As measured, unstrained Cu2CdSnTe4 (tetragonal, I-42m) has a = 6.196 Å and a density of 6.1318 g/cm³ (calculated from lattice parameters, X-ray diffraction). When Cu2CdSnTe4 (#121) (biaxially strained by -1.2% in the (001) plane) is calculated with DFT (PBEsol), the unit-cell parameter a is 6.116 angstrom, the lattice parameter c is 12.43 angstrom, the theoretical density is 6.203 g/cm^3, the average nearest-neighbour interatomic distance is 2.606 angstrom, the d_min(Cd–first shell) is 2.795 angstrom and the longest Cd bond length in the first coordination shell is 2.795 angstrom.
As measured, ZnCl2 (phase not stated) has a density of 2.91 g/cm³. When ZnCl2 (#166) is calculated with rev-vdW-DF2, the theoretical density is 3.552 g/cm^3, the average nearest-neighbour interatomic distance is 2.473 angstrom, the unit-cell parameter a is 3.562 angstrom, the lattice parameter c is 17.39 angstrom and the average of the 6 shortest interatomic distances from the Zn site is 2.473 angstrom.
When W3NbS7Se (#156) (biaxially strained by +2% in the (0001) plane) is calculated with DFT-LDA (remark: doubtful), the electronic density of states near the Fermi level (within about 0.4 eV) is 0.195 states/eV per atom.
We ran DFT (PBE) on CSi5 (#36) and found that its theoretical density is 2.339 g/cm^3, its average nearest-neighbour interatomic distance is 2.086 angstrom, its unit-cell parameter a is 3.532 angstrom, its b is 10.07 angstrom, its lattice parameter c is 12.17 angstrom and its average of the 4 shortest interatomic distances from the C site is 2.005 angstrom.
We ran r2SCAN meta-GGA on ordered Ga0.75Al0.25As0.75Sb0.25 (#8) (+1.6% axial strain in the [001] direction) and found that its average volume per atom is 24.5 Å^3/atom.
We ran r2SCAN+D3(BJ) on ordered In0.5Ga0.5Se (#160) and found that its average volume per atom is 26.8 Å^3/atom.
When FeZn3Ni3Ge (#99) is calculated with MACE-MPA-0 (machine-learned potential), the lowest optical-branch frequency at the BZ center (negative for an imaginary mode) is 87.67 cm^-1.
When TaRuIrCo (#47) (+0.8% axial strain in the [100] direction) is calculated with DFT (PBEsol), the electronic density of states near the Fermi level (within about 0.2 eV) is 0.856 states/eV per atom, the average vF is 3.922 10⁵ m/s, the E_strain is 0.600 meV atom⁻¹ and the σ (uniaxial, tension positive) is 1.992 GPa.
When CsCl-type RuSi (Pm-3m) is calculated with PET-MAD-S 1.6 (machine-learned potential), the longitudinal acoustic velocity (polycrystalline average) is 6.796 km s⁻¹, the aggregate shear-wave velocity VS is 3.857 km s⁻¹ and the Debye temperature from elastic constants is 551.9 K.
When Y2Sc2AlIn3N8 (P2) (-0.75% uniaxial strain along [001]) is calculated with CHGNet 0.3.0 (machine-learned potential), the average volume per atom is 12.8 Å^3/atom.
When GaScAl2O6 (#146) (biaxially strained by +1% in the (0001) plane) is calculated with DFT (PBEsol), the unit-cell parameter a is 5.028 angstrom, the lattice parameter c is 13.15 angstrom, the theoretical density is 4.577 g/cm^3, the average nearest-neighbour interatomic distance is 1.910 angstrom, the d_min(Al–first shell) is 1.876 angstrom and the longest Al bond length in the first coordination shell is 1.993 angstrom.
Experiment gives LaNbO4 (C2/c) a volume of 13.95 Å³/atom (diffraction). We ran PET-OMat-S (machine-learned potential) on LaNbO4 (#115) and found that its average volume per atom is 12.9 Å^3/atom.
When TaVRu2 (P4/mmm) is calculated with revTPSS, the electronic density of states near the Fermi level (within about 0.2 eV) is 0.941 states/eV per atom and the average vF is 3.504 10⁵ m/s.
When TaVS5 (I4mm) is calculated with DFT-LDA (remark: doubtful: it includes the strain energy of another functional's geometry), the E_form is -0.58 eV per atom.
When LiBiTe2 (#166) is calculated with DFT (PBE) (remark: doubtful), the one-third of the trace of the high-frequency dielectric tensor is 16.48 and the polarization-averaged long-wavelength refractive index is 4.060.
When Ga4Al2Sb2PN3 (#6) is calculated with DFT (PBE) (remark: doubtful: it includes the strain energy of another functional's geometry), the E_form is -0.18 eV per atom.
As measured, CdS (F-43m) has a highest zone-centre phonon of 246 cm⁻¹ (film, 4.1 nm, 100 K, in situ resonant Raman). When wurtzite CdS (#186) (-2.4% axial strain in the [11-20] direction) is calculated with DFT-LDA (remark: without LO-TO splitting), the highest phonon wavenumber at q = 0 (without LO–TO splitting) is 310 cm^-1.
When ordered Zr0.5Ti0.5Ge (#59) is calculated with DFT (PBEsol), the E_form is -0.61 eV per atom.
We ran PW91 on SrPbTi2S6 (#123) and found that its electronic density of states near the Fermi level (within about 0.2 eV) is 0.296 states/eV per atom.
Measurements on Ag (Fm-3m) find a density of 10.49 g/cm³ (cubic) and a = 4.09 Å (fcc, in calcined multiphase oxide composite powder, XRD Rietveld refinement). When Ag (#225) is calculated with r2SCAN meta-GGA, the theoretical density is 10.36 g/cm^3, the average nearest-neighbour interatomic distance is 2.902 angstrom, the unit-cell parameter a is 4.104 angstrom and the average of the 12 shortest interatomic distances from the Ag site is 2.902 angstrom.
When Ru5Ir (P-6m2) (+0.8% uniaxial strain along [1-100]) is calculated with DFT-LDA, the E_strain is 1.436 meV atom⁻¹ and the σ (uniaxial, tension positive) is 4.386 GPa.
We ran DFT (PBEsol) on FeGeSi (Ima2) (+3.6% shear strain between [001] and [100]) and found that its electronic density of states near the Fermi level (within about 0.2 eV) is 0.415 states/eV per atom, its spin polarisation of the electronic states near the Fermi level is -23.80 % and its maximum site-projected spin moment is 1.262 μ_B.
When pseudocubic CdIn2Se4 (biaxially strained by -0.5% in the (001) plane) is calculated with r2SCAN meta-GGA, the harmonic mean of the directional hole effective masses is 0.716 m_e, the E_strain is 0.290 meV atom⁻¹ and the average in-plane stress (tensile positive) is -0.271 GPa.
When KInOSe (#25) (-1.2% axial strain in the [100] direction) is calculated with DFT (PBEsol), the average volume per atom is 25.4 Å^3/atom.
We ran MACE-MPA-0 (machine-learned potential) on Li2MnCoP2 (#115) (biaxially strained by -1% in the (001) plane) and found that its E_strain is 1.342 meV atom⁻¹ and its average in-plane stress (tensile positive) is -1.641 GPa.
When NaMgHBr2 (#47) (pressurized to 5 GPa) is calculated with DFT-LDA, the computed band gap Eg is 3.72 eV.
We ran GFN1-xTB (tight binding) on Ga6AsN5 (P31m) (-1.2% biaxial strain in the (0001) plane) and found that its E_strain is 2.435 meV atom⁻¹ and its average in-plane stress (tensile positive) is -2.336 GPa.
When Zr2Nb3N5 (#139) is calculated with PET-OMat-S (machine-learned potential), the lowest optical-branch frequency at the BZ center (negative for an imaginary mode) is -187.6 cm^-1.
When ZrTe (#187) (under biaxial strain of +1.5% in the (0001) plane, other dimensions fixed) is calculated with DFT (PBE) (remark: doubtful), the electronic density of states near the Fermi level (within about 0.2 eV) is 0.181 states/eV per atom.
We ran HSE06@PBE on ordered Sn1.5Ge0.5SiN4 (#44) and found that its computed band gap Eg is 2.05 eV.
When Nb3NiZn (I4mm) (+1.6% uniaxial strain along [100], other dimensions held) is calculated with PET-OMAD-S (machine-learned potential), the E_strain is 2.306 meV atom⁻¹ and the σ (uniaxial, tension positive) is 2.949 GPa.
When ThPd2Ge2 (#139) is calculated with SevenNet-0 (machine-learned potential), the elastic modulus C44 is 12.88 GPa, the Poisson's ratio (Voigt–Reuss–Hill average) is 0.427, the longitudinal acoustic velocity (polycrystalline average) is 3.831 km s⁻¹, the aggregate shear-wave velocity VS is 1.369 km s⁻¹ and the Debye temperature from elastic constants is 172.6 K.